DFT results

| Crystal | Space group | System | Functional | Remark | Result | lab value |
|---|---|---|---|---|---|---|
| yttrium oxide | Pbcn | P = 10 GPa | DD-r2SCANH | - | calculated VBM–CBM gap 7.2 eV | Y2O3 (bixbyite, Ia-3) at ambient pressure: band gap = 5.5 eV |
| BaCu2TiTe3Se | P1 | - | rev-vdW-DF2 | doubtful: it includes the strain energy of another functional's geometry | E_f -0.7 eV/atom | - |
| HfZrNiSi3 | Amm2 | - | PBEsol+DMFT | - | highest long-lived on-site d-electron moment in the paramagnetic (PM) phase 0.074 μ_B; largest instantaneous d-shell moment m_inst 1.025 μ_B; effective mass enhancement 1.097 | - |
| Ir2InGa | P4/mmm | - | WC | - | mean density of states in a window of roughly ±0.2 eV centred on EF 0.320 states/eV per atom; mean Fermi speed 7.740 10⁵ m/s | - |